When CdZn3Se4 (P-4m2) is calculated with r²SCAN+rVV10, the average volume per atom is 23.8 A^3/atom. When PtTe$_2$ (platinum ditelluride) (P$\bar{3}$m1, no. 164) is calculated with r²SCAN+rVV10, the average volume per atom is 25.0 A^3/atom. In experiments on PtTe2 (P-3m1), the volume is 24.43 Å³/atom (diffraction). We ran r²SCAN+U on a random alloy of YV0.25Fe0.75O3 (Pnma) and found that its average volume per atom is 11.3 A^3/atom. When SbOF$_3$ (P$\bar{1}$, no. 2) is calculated with r²SCAN+rVV10, the average volume per atom is 15.3 A^3/atom.